First-principles data

Q: What does vdW-DF-C09 give for K2AgF4 [I4/mmm] (+1.5% biaxial strain in the (110) plane)?
A: The cell volume per atom is 17.4 Å^3/atom.
In the lab, unstrained K2AgF4 (Cmce) shows a volume of 17.95 Å³/atom (200 K, diffraction).

Q: What does CHGNet 0.3.0 (machine-learned potential) give for Co3PtPd8Ni4 [R3m]?
A: The cell volume per atom is 13.7 Å^3/atom.

Task: estimate the SevenNet-l3i5 (machine-learned potential) result for Ni₃Pd₃Si₂ [Pmmm].
Answer: polycrystalline shear modulus in the Voigt-Reuss-Hill approximation 56.70 GPa and VRH Young's modulus 154.7 GPa

Q: What does LDA give for Ge₂Sb₂S₅ [P3̄m1]?
A: The cell volume per atom is 20.9 Å^3/atom.

Task: estimate the GFN1-xTB (tight binding) result for ordered PbSe₀.₅Te₀.₅ [P4/mmm] (+1.5% [110] uniaxial strain, lateral dimensions fixed).
Answer: E(ε) − E(0) 5.693 meV/atom and uniaxial normal stress (compression negative) 4.156 GPa

Task: estimate the PBEsol result for AlScLa₂O₆ [R3̄].
Answer: cell volume per atom 11.9 Å^3/atom

Q: What does PBE give for zinc-blende ZnS [F-43m]?
A: The cell volume per atom is 20.2 Å^3/atom.
As measured, ZnS (F-43m) has a volume of 19.78 Å³/atom (diffraction).

Task: estimate the PBE result for indium gallium zinc oxide [R3m] (+3% strain applied along the [0001] axis).
Answer: harmonic mean of the directional hole effective masses 1.064 m0

Task: estimate the PBEsol result for NaCl-type indium monoarsenide.
Answer: DOS within ~0.2 eV of E_F 0.564 states/eV per atom, average v_F 8.425 10⁵ m/s, polycrystalline shear modulus in the Voigt-Reuss-Hill approximation 27.98 GPa, VRH Young's modulus 74.29 GPa and total energy per atom referenced to the wurtzite (B4) structure 132.4 meV/atom
In the lab, InAs (F-43m) shows a shear modulus of 30.5 GPa (isotropic average) and a Young's modulus of 74 GPa.

Task: estimate the SevenNet-0 (machine-learned potential) result for Zr₂LaNaO₆ [Imm2] (+2.4% (001) biaxial strain) (remark: without LO-TO splitting).
Answer: ω_max(Γ) 727 cm⁻¹

Task: estimate the SevenNet-0 (machine-learned potential) result for GeTiO₄ [P6₃mc].
Answer: cell volume per atom 23.1 Å^3/atom

Task: estimate the PBEsol result for InTlClBr [P4mm] (remark: doubtful).
Answer: CBM effective mass 0.26 m0

Task: estimate the PET-OMat-S (machine-learned potential) result for Al₃In₃LuMg [P4̄m2].
Answer: formation energy from the elements -0.11 eV/atom

Q: What does PET-OMat-S (machine-learned potential) give for Sn3Ge3Si2 [P3m1] (at 6 GPa)?
A: The cell volume per atom is 24.7 Å^3/atom.

Task: estimate the PBE result for W₂CuCdO₈ [P2].
Answer: formation energy from the elements -1.70 eV/atom

Q: What does PBEsol give for AuPt [R3̄m]?
A: The Debye temperature from elastic constants is 216.6 K.

Q: What does r2SCAN give for Ti₃FeRbO₈ [Cm]?
A: The magnetization M is 0.00 μB/atom.

Task: estimate the HSE06@PBE result for indium sulphide [P6₁].
Answer: theoretical minimum direct band gap 2.651 eV
As measured, In2S3 (β, I41/amd) has a smallest direct gap of 2.03 eV (300 K, optical).

Task: estimate the HSE06 result for ordered Hf₀.₅Zr₀.₂₅Ti₀.₂₅S₂ [P2/m] (+1.5% strain applied along the [010] axis).
Answer: theoretical E_gap 1.15 eV

Q: What does r2SCAN give for SiGe5Sb8 [Pm] (remark: doubtful)?
A: The DOS within ~0.4 eV of E_F is 0.313 states/eV per atom.

Task: estimate the SevenNet-0 (machine-learned potential) result for Zr₂SrPbO₆ [P4mm].
Answer: cell volume per atom 15.0 Å^3/atom

Task: estimate the GW (G0W0 from PBE) result for ordered Ga₁.₅Al₀.₅S₃ [R3].
Answer: theoretical E_gap 2.03 eV

Task: estimate the GFN1-xTB (tight binding) result for SiGe [Cm] (-1.5% uniaxial strain along [100]).
Answer: cell volume per atom 23.0 Å^3/atom

Task: estimate the MACE-MPA-0 (machine-learned potential) result for ScAlO3 perovskite [Pnma] (-3% uniaxial strain along [001]).
Answer: cell volume per atom 9.4 Å^3/atom
Experiment gives unstrained ScAlO3 (Pnma) a volume of 9.30 Å³/atom (diffraction).